First-principles data

When cubic SrTiO3 (space group Pm-3m) is calculated with PBEsol, the calculated band-gap energy is 1.85 eV. When it is measured, the band gap is 3.25 eV (perovskite, ellipsometry). When a (111)-oriented nickel diarsenide surface (space group Fm-3m, #225) (10.0 Å film) is calculated with PW91 (remark: doubtful: it includes the strain energy of another functional's geometry), the γ_surf is 0.57 J/m². When a (10-10)-oriented Al5GaN6 surface (space group P31m, #157) (4.7 Å film) is calculated with LDA, the CBM depth below vacuum is 3.67 eV. We ran PBEsol on a lead substitutional on gallium in IGZO (space group R3m, #160) (1 in 4) (remark: doubtful) and found that its net magnetic moment of the simulation cell (spin only) is 0.115 μB and its maximum site-projected spin moment is 0.025 μB.